Simulation summary

optB88-vdW run on defect chalcopyrite HgAl2Se4 (space group I-4), at 2 GPa finished: calculated smallest valence-to-conduction band gap at the same k-point = 1.616 eV
PBE+D3(BJ) run on tetragonal tin monoxide, (001) biaxial strain, ε = +1.2% (remark: without LO-TO splitting) finished: highest-frequency Γ mode without LO–TO splitting = 429 cm-1
RPBE+D3 run on In2O3 (space group R-3) finished: atomic volume = 14.1 Å³ per atom [experiment: In2O3 (R-3c): volume = 12.61 Å³/atom (diffraction)]
CHGNet 0.3.0 (machine-learned potential) run on Ga2PSb (space group R3m), at 2 GPa finished: atomic volume = 23.7 Å³ per atom
PBEsol run on GeSi4C5 (space group P3m1), on the lattice of SnSi4C5 finished: calculated bandgap energy = 1.68 eV
PET-OMat-S (machine-learned potential) run on Pt2Ni2SiGe3 (space group Pm) finished: Hill-averaged shear modulus GH = 46.23 GPa, Hill-averaged Young's modulus = 124.5 GPa
PET-MAD-S 1.6+D3(BJ) (machine-learned potential) run on Pb2HfTiO6 (space group I4/m), (001) biaxial strain, ε = -1.6% finished: strain energy = 6.223 meV per atom, average of the two in-plane principal stresses (tension taken as positive) = -4.944 GPa
optB88-vdW run on antiperovskite Ca3PbO (space group Pm-3m) finished: atomic volume = 22.5 Å³ per atom [experiment: volume = 22.77 Å³/atom (diffraction)]
PBEsol run on cristobalite-like GeSe2 (space group I-42d), -0.8% uniaxial strain along [100] finished: calculated smallest valence-to-conduction band gap at the same k-point = 1.590 eV [experiment: unstrained GeSe2 (P21/c): band gap = 2.74 eV (at an unstated temperature)]
r²SCAN run on MnSi2 (manganese disilicide) (space group I4/mcm) finished: formation enthalpy = -0.04 eV/atom
SevenNet-l3i5 (machine-learned potential) run on AlNbO4 (aluminum niobate) (space group I-4m2) finished: atomic volume = 11.9 Å³ per atom
SevenNet-l3i5 (machine-learned potential) run on L21 AuAgZn2, (001) biaxial strain, ε = +1.6% (remark: without LO-TO splitting) finished: highest-frequency Γ mode without LO–TO splitting = 140 cm-1
PBEsol run on NaLiGe2Ta2O10 (space group C2), at 8 GPa finished: lattice constant a = 6.268 Å, cell parameter along the b axis = 8.844 Å, c-axis length = 7.179 Å, D_calc = 6.322 g/cm³, mean NN distance = 1.834 Å, minimum first-shell distance around Ta = 1.930 Å
r²SCAN run on PbSrPt2O6 (space group P-6m2) finished: lattice constant a = 5.443 Å, c-axis length = 5.551 Å, D_calc = 9.107 g/cm³, mean NN distance = 2.172 Å
PBEsol run on La2PdZn (space group P4/mmm) finished: formation enthalpy = -0.48 eV/atom
HSE06@PBE run on Zn4Te3S (space group P-43m) finished: calculated smallest valence-to-conduction band gap at the same k-point = 1.955 eV
LDA run on RePt9 (space group P-6m2), under 12 GPa finished: mean density of states in a window of roughly ±0.2 eV centred on EF = 1.421 states/eV per atom
MACE-MPA-0 (machine-learned potential) run on Ta4PBr (space group P4mm) finished: formation enthalpy = -0.30 eV/atom
HSE06@PBE run on rutile germanium dioxide, (001) biaxial strain, ε = +1.6% finished: calculated bandgap energy = 3.72 eV [experiment: unstrained GeO2 (rutile, P42/mnm): band gap = 4.6 eV (single crystal, spectroscopic ellipsometry)]
LDA run on TiMoTe4 (space group P21/m), -3% biaxial strain in the (001) plane finished: mean density of states in a window of roughly ±0.4 eV centred on EF = 0.468 states/eV per atom, strain energy = 19.21 meV per atom, average of the two in-plane principal stresses (tension taken as positive) = -3.939 GPa
PBE+D3(BJ) run on NaBH8O7 (space group P-1), (001) biaxial strain, ε = +1% finished: longest H–X distance (X = first-shell neighbor) = 1.001 Å, lattice strain perpendicular to the (001) planes = -0.849 %
SevenNet-0 (machine-learned potential) run on RbCdBr3 (rubidium cadmium bromide) (space group P63/mmc) finished: atomic volume = 35.5 Å³ per atom
PET-OMat-S (machine-learned potential) run on Cs2PbSnCl6 (space group P4/mmm), [110]–[001] shear strain: +0.75% finished: strain energy = 0.034 meV per atom, shear stress σs = 0.040 GPa
PBE+D3(BJ) run on InSb3Se2Te4 (space group Cm) finished: atomic volume = 29.5 Å³ per atom